TaW3 [Fm-3m], (110) surface, 9.0 Å film / DFT-PBE / work function Φ 4.7 eV
chalcopyrite silver gallium selenide (110), thickness t = 4.2 Å / PET-MAD-S 1.6 (machine-learned potential) / surface energy per unit area 0.3 J/m2
InSe [Pnnm], (010) surface, 22.1 Å film / DFT (r2SCAN) (remark: doubtful: it includes the strain energy of another functional's geometry) / surface energy per unit area 0.7 J/m2
ordered AlAs0.4Sb0.6 (100) [I-4m2], thickness t = 4.2 Å / hybrid DFT (HSE06) / VBM depth below vacuum 5.5 eV
TiSi2-type titanium digermanide, point defect Ta_Ti, 25% Ta substitution / DFT-PBEsol / N(E) within ~0.4 eV of EF 0.322 states/eV per atom
PtZnAs2 (11-20) [R3m], thickness t = 4.1 Å / DFT-PBE / surface energy per unit area 0.3 J/m2
SnGeCSi5 [P1], point defect Ge_C^0, 32-atom simulation cell / optB88-vdW / N(E) within ~0.4 eV of EF 0.114 states/eV per atom
In3NAs2 [Imm2], (100) surface, 8.1 Å film / DFT-PBEsol / VBM depth below vacuum 5.1 eV
PbSnF4 [P4/mmm] / PET-MAD-S 1.6 (machine-learned potential) (remark: doubtful: the cell and its end members may not have kept one structure) / ΔE_mix vs. Fm-3m PbF2 and Fm-3m SnF2 1.234 meV per atom
AgNaO (110) [F-43m], thickness t = 4.0 Å / SevenNet-l3i5 (machine-learned potential) / surface energy per unit area 0.4 J/m2
silicon carbide (SiC) [P6_3/mmc], (11-20) facet, thickness t = 7.1 Å / DFT-PBEsol / calculated bandgap 0.0 eV; vs experimental value: bulk SiC (phase not stated): band gap 3.26 eV
Ta2HfC3 [Immm], point defect V_Ta^0, 30-atom simulation cell / DFT (r2SCAN) / N(E) within ~0.4 eV of EF 0.218 states/eV per atom
Li2MgBi [P4/mmm] / DFT-PBE / a 3.096 Å / lattice parameter c 4.439 Å / ρ 4.822 g/cm^3 / average nearest-neighbour interatomic distance 3.096 Å / average distance d_avg from Bi to the 12 nearest atoms 3.111 Å / average distance d_avg from Mg to the 12 nearest atoms 3.111 Å
YOCl [P4/nmm], Se substituting for Cl, under -1.5% of biaxial strain in the (001) plane, 1 in 8 / DFT (LDA) / total spin moment ms of the cell 1 μ_B / highest spin moment of any atom 0.688 μ_B
ordered Mg0.5Zn0.5O [Ama2], point defect Al_Zn (site 1 of 2), substitution level 1/8 / DFT (LDA) (remark: doubtful: it includes the strain energy of another functional's geometry) / substitution energy E_sub -2.7 eV
Ca4SiI2Br2 [P-42m] / DFT (LDA) / heat of formation -1.3 eV per atom
Fe3Co2 [R-3m], (0001) surface, 8.2 Å film / DFT-PBE / net spin moment 2.3 μ_B/atom
ordered HfS0.5Se1.5 [C2/m] / DFT (r2SCAN) (remark: doubtful: it includes the strain energy of another functional's geometry) / heat of formation -1.6 eV per atom
Ga3AsBi2 [Cm], neutral Ga-on-As antisite, 30-atom cell / DFT-PBE / N(E) within ~0.4 eV of EF 0.194 states/eV per atom
ZnCdMg2S4 [Pm] / MACE-MPA-0 (machine-learned potential) / average volume per atom 23 Å^3/atom
TaNb3 [Fm-3m] / WC / N(E) within ~0.2 eV of EF 1.463 states/eV per atom / average electron speed at the Fermi level 5.344 10⁵ m/s
Ir3Hf (111) [Pm-3m], thickness t = 4.5 Å / PET-MAD-S 1.6 (machine-learned potential) / surface energy per unit area 2.7 J/m2
GeSi4C5 [P3m1], neutral C vacancy (site 1 of 5), 40-atom cell, from the pure elements / DFT-PBEsol / energy of formation 4.0 eV
Sn2Au7Rb4 [R-3m] / DFT-PBE / a 6.956 Å / lattice parameter c 29.55 Å; vs experimental value: a = 6.801, c = 29.09 Å (diffraction)
ordered Sn0.125Ge0.625Si0.25 [R3m] / DFT (LDA) / N(E) within ~0.4 eV of EF 0.042 states/eV per atom
delta-cesium lead iodide (010) [Pnma], thickness t = 9.5 Å / DFT (r2SCAN) / electron affinity 2.8 eV
In2Au (100) [P4/nmm], thickness t = 5.3 Å / DFT-PBE / work function Φ 4.0 eV
Zn5SSe3Te [Imm2] / DFT (r2SCAN) / a 4.041 Å / b 4.041 Å / lattice parameter c 28.38 Å
TaIrSi2 [Pmn21], (010) surface, 11.2 Å film / DFT-PBE / calculated bandgap 0.0 eV
B2 ZrRu [Pm-3m], (110) surface, 9.1 Å film / MACE-MPA-0 (machine-learned potential) / surface energy per unit area 1.9 J/m2
Ag2CuAl [I-4m2], (100) surface, 3.8 Å film / DFT-PBEsol / average nearest-neighbour interatomic distance 2.626 Å / distance between the top and bottom atomic planes of the slab 2.306 Å / shortest interatomic distance 2.590 Å
LiBGeO4 [I-4], (100) surface, 4.6 Å film / HSE06@PBE / calculated bandgap 5.6 eV